DFT results

LDA run on Fe₃Pd in Cmmm, No. 65 (remark: doubtful: it includes the strain energy of another functional's geometry) finished: formation energy = 0.16 eV/atom
r²SCAN run on Ta₂SiGe in Pmm2, No. 25, +1% axial strain in the [010] direction finished: lowest optical phonon at the zone centre (negative if imaginary) = 127.0 cm⁻¹
PET-MAD-S 1.6 (machine-learned potential) run on wurtzite indium(III) phosphide in P6₃mc, No. 186 finished: volume = 25.7 Å³/atom [experiment: InP (F-43m): volume = 25.41 Å³/atom (diffraction)]
WC run on HfPbO₂F₂ in R3m, No. 160 finished: calculated band gap = 3.28 eV
LDA+SOC run on 1T-tantalum(IV) sulfide in P-3m1, No. 164 finished: density of states within about 0.2 eV of the Fermi level = 0.489 states/eV per atom, mean Fermi velocity = 5.380 10⁵ m/s
PBE+D3 run on La₂S₂Te in I4/mmm, No. 139, P = 6 GPa finished: volume = 26.3 Å³/atom
PBE run on distrontium copper trioxide in Immm, No. 71, uniaxial strain ∥ [010]: +1.5%, transverse dimensions constant (remark: doubtful) finished: uniaxial stress, positive in tension = 2.614 GPa
PBE run on CuIn2Se3Br in P1, +2% uniaxial strain along [100], other dimensions held finished: mean distance to the nearest neighbour = 2.504 Å, shortest distance from Br to its first shell of neighbours = 2.748 Å, longest distance from Br to its first shell of neighbours = 2.758 Å
WC run on ZrTaSi4 in C2/m (remark: doubtful: it includes the strain energy of another functional's geometry) finished: formation energy = -0.52 eV/atom
PBEsol run on CuAu₇ in C2/m, No. 12, +3% biaxial strain in (100), no Poisson relaxation finished: mean distance to the nearest neighbour = 2.837 Å, shortest distance from Au to its first shell of neighbours = 2.778 Å, longest distance from Au to its first shell of neighbours = 3.016 Å
PBE+D3(BJ) run on Bi2OTe2 in P4/nmm finished: calculated smallest direct gap = 0.762 eV
LDA run on magnesium metasilicate in Pbcn, No. 60 finished: formation energy = -3.20 eV/atom [experiment: formation enthalpy = -3087.9 kJ/mol for Mg2Si2O6 (protoenstatite, 298 K)]
PBEsol run on Al₂AsN in Cm, No. 8 finished: mean distance from the Al site to its first shell of neighbours = 1.943 Å
GFN1-xTB (tight binding) run on GeSi₅N₈ in I-4, No. 82, +1.5% (100) biaxial strain finished: volume = 10.8 Å³/atom
PET-OMat-S (machine-learned potential) run on Bi2RuFeO6 in R3 finished: bulk modulus = 104 GPa
r2SCAN+D3(BJ) run on Zr₅S₇Se₃ in P3m1, No. 156 (remark: doubtful: the gap is so narrow that the bands may be inverted) finished: hole mass (harmonic mean over directions) = 0.279 m_e
r2SCAN+D3(BJ) run on LiSc in P4/nmm, P4/nmm order with 17% unlike pairs finished: density of states within about 0.2 eV of the Fermi level = 1.202 states/eV per atom
PBEsol run on ScAlO3 perovskite in Pnma, -1.5% biaxial strain in the (010) plane finished: energy relative to the unstrained cell = 5.918 meV/atom, mean in-plane stress, positive in tension = -6.614 GPa
HSE06 run on GaCu₂ScO₄ in P-3m1, No. 164 finished: calculated smallest direct gap = 3.658 eV
PBE run on Re₁₁CrB₄ in Amm2, No. 38 finished: volume = 12.3 Å³/atom
SevenNet-l3i5 (machine-learned potential) run on indium gallium zinc oxide in R3m, No. 160, +2.4% (0001) biaxial strain (remark: without LO-TO splitting) finished: highest zone-center phonon = 599 cm-1
PBE run on SnGe2 in P-6m2 finished: volume = 27.9 Å³/atom
PET-OMAD-S (machine-learned potential) run on VNbTi₂Si₄ in Pmmm, No. 47 finished: volume = 14.2 Å³/atom
PET-OMat-S (machine-learned potential) run on polar orthorhombic zirconium oxide, -2.4% (100) biaxial strain finished: energy relative to the unstrained cell = 16.57 meV/atom, mean in-plane stress, positive in tension = -9.416 GPa